DFT results

compound & symmetry & case & method & remark & result & measured \\
\hline
orthorhombic Be$_2$PbSi$_2$O$_7$ & Pmn2$_1$, no. 31 & - & r2SCAN & - & theoretical density 5.00 g/cm³; energy relative to competing phases -2 meV per atom; cohesive energy per atom 6.05 eV per atom & - \\
CdIn2S4 & Fd-3m & (311) surface & r2SCAN+rVV10 & may be polar & specific surface energy 0.78 J/m^2 & - \\
rhombohedral Mo$_2$W$_2$C$_3$O$_2$ & R$\bar{3}$m, no. 166 & (11$\bar{2}$3)-oriented surface & r2SCAN & - & specific surface energy 3.37 J/m^2 & - \\
hexagonal Mo$_3$Nb$_4$Rb$_4$O$_{14}$ & P$\bar{6}$, no. 174 & - & r2SCAN & - & mean atomic volume 14.4 Å3/atom & - \\
Ni2Si4O11 & P1 & - & r2SCAN+U & - & maximum local magnetic moment 1.70 μB; saturation magnetisation μ_0M_s 0.21 T & - \\
orthorhombic ZnLu$_2$Se$_4$ & Pnma, no. 62 & - & r2SCAN+rVV10 & - & bulk modulus B$_0$ 64 GPa & - \\
2H ε-GaSe & - & (0001)-oriented surface & r2SCAN+rVV10 & - & EA (semi-local DFT) 4.09 eV; VBM depth below vacuum (semi-local functional) 5.29 eV & GaSe (P-6m2): ionisation energy = 5.4 eV (ultraviolet photoemission in ultrahigh vacuum); GaSe (phase not stated): electron affinity = 3.35 eV \\
tetragonal ZrBaNaSbO$_6$ & P4/nmm, no. 129 & - & r2SCAN & - & mean atomic volume 13.5 Å3/atom & - \\